compound & method & lattice parameter a [Å] & observed \\
\hline
bcc K & DFT-PBEsol & 5.213 & a = 5.25 Å (bcc) \\
L21 Ni$_2$ZrAl & PBE+D3 & 6.059 & a = 6.12 Å \\